## cubic diamond (C)
optB88-vdW results
atomic volume: 5.9 Å³ per atom
lab value: volume = 5.67 Å³/atom (323 K, diffraction)

## BiNbO6Sr2 [P4/mmm, No. 123], P = 10 GPa
PET-OMAD-S (machine-learned potential) results
atomic volume: 13.9 Å³ per atom